crystal & symmetry & system & method & remark & result & observed \\
\hline
ZrSnSe4 & P2/m & -3% biaxial strain in the (100) plane & r²SCAN & doubtful: the k-mesh, or the interpolation on it, may be too coarse & DOS near E$_F$ (about ±0.2 eV) 0.172 states/eV per atom & - \\
GaB$_3$N$_2$P$_2$ & Cm & - & GFN1-xTB (tight binding) & - & directionally averaged hole effective mass (harmonic mean) 0.375 m₀; arithmetic mean of the Voigt and Reuss shear moduli 79.81 GPa; VRH-averaged elastic modulus E 204.9 GPa; Poisson's ratio (Voigt–Reuss–Hill average) 0.284; H$_V$ (empirical estimate) 12.05 GPa & - \\
SnGeSb4Se8 & Cm & - & PBE & doubtful: the gap is so narrow that the bands may be inverted & directionally averaged hole effective mass (harmonic mean) 0.134 m₀ & - \\
MgAg4Cd2Sn & R-3m & -0.5% uniaxial strain along [0001] & MACE-MPA-0 (machine-learned potential) & - & V/N 20 Å³/atom & - \\
KEuHfWO$_6$ & F$\bar{4}$3m & at 6 GPa & PBEsol & - & V/N 13 Å³/atom & - \\
intermetallic Ta$_3$Mo$_2$ & Fmmm & - & EAM (force field) & without LO-TO splitting & highest optical phonon frequency at Γ 248 cm⁻¹ & - \\
2H-tin(IV) sulfide & - & - & B3LYP & - & calculated band gap 2.4 eV & band gap = 2.2 eV (n-type) \\
ordered Ge$_{1.5}$Si$_{1.5}$N$_4$ & Imm2 & +2.25% uniaxial strain along [100] & PBE0@PBE & - & calculated smallest direct gap 3.851 eV & - \\
CoPt3Si4 & Pm & - & AM05 & doubtful: it includes the strain energy of another functional's geometry & E$_{form}$ -0.7 eV per atom & - \\
2H-YCuO$_2$ & - & at 3 GPa & SevenNet-l3i5 (machine-learned potential) & - & V/N 15 Å³/atom & - \\
Cd$_2$MnS$_2$Se & P3m1 & - & SevenNet-l3i5 (machine-learned potential) & not the ground state; without LO-TO splitting & highest optical phonon frequency at Γ 266 cm⁻¹ & - \\
sodium yttrium selenide NaYSe$_2$ & R$\bar{3}$m & - & HSE06 & - & calculated band gap 2.8 eV & - \\
ordered CrICl$_{0.5}$Br$_{1.5}$ & - & 2D form, +1% biaxial strain in its plane & r²SCAN & - & magnetic moment per atom 0.8 μB per atom & - \\
hexagonal diamond silicon & P6$_3$/mmc & - & PW91 & - & calculated smallest direct gap 1.008 eV & Si (diamond structure, Fd-3m): smallest direct gap = 3.35 eV (at Gamma point) \\
magnesium silicon nitride & P3m1 & - & PET-OMat-S (machine-learned potential) & - & bulk modulus B$_0$ 145 GPa & MgSiN2 (Pna21): bulk modulus = 184 GPa (powder) \\
Bi2SbTe3 & P3m1 & +1.2% uniaxial strain along [1-100] & PBE+D3(BJ) & - & a 4.418 angstrom; lattice constant c 23.56 angstrom; density ρ 7.749 g/cm³; mean nearest-neighbor separation 3.077 angstrom; d$_{min}$(Te–first shell) 3.017 angstrom; longest center-to-vertex distance in the Te coordination polyhedron 3.423 angstrom & - \\
B2 ruthenium monosilicide & - & on the lattice of RuAl & MACE-MPA-0 (machine-learned potential) & - & arithmetic mean of the Voigt and Reuss shear moduli 72.79 GPa; VRH-averaged elastic modulus E 192.2 GPa; second-order elastic constant C$_{11}$ 365.4 GPa; second-order elastic constant C$_{12}$ 84.74 GPa; second-order elastic constant C$_{44}$ 45.38 GPa & - \\
tantala & C2/m & -1.5% biaxial strain in the (001) plane & HSE06@PBE & - & calculated band gap 3.9 eV & unstrained Ta2O5 (phase not stated): band gap = 3.9 eV \\
intermetallic RhCoPtAl$_3$ & P4mm & - & PBEsol & - & DOS near E$_F$ (about ±0.2 eV) 0.448 states/eV per atom; spin polarization near the Fermi level 14.58 %; largest local magnetic moment (spin contribution) 0.600 Bohr magnetons & - \\
aluminum nitride & P$\bar{6}$m2 & - & rev-vdW-DF2 & without LO-TO splitting & highest optical phonon frequency at Γ 847 cm⁻¹ & AlN (F-43m): highest zone-centre phonon = 646 cm⁻¹ (film, infrared spectroscopic ellipsometry) \\
dihafnium sulfide & P6$_3$/mmc & -2.4% biaxial strain in the (0001) plane & PBE & - & DOS near E$_F$ (about ±0.2 eV) 0.474 states/eV per atom; energy relative to the unstrained structure 16.75 meV atom⁻¹; half-trace of the in-plane stress tensor (compression negative) -5.812 GPa & - \\
lead tungsten selenide PbWSe$_4$ & P2/m & - & LDA (VWN) & - & DOS near E$_F$ (about ±0.2 eV) 0.369 states/eV per atom & - \\
intermetallic Zr$_3$Sc & Pm$\bar{3}$m & +1.12% shear strain between [110] and [001] & PBEsol & - & density of states at the Fermi level 1.619 states/eV per atom & - \\
InSbTe$_3$ & C2/m & - & PBE+D3(BJ) & - & DOS near E$_F$ (about ±0.4 eV) 0.299 states/eV per atom; energy relative to the P$\bar{1}$ ordering 2.303 meV atom⁻¹ & - \\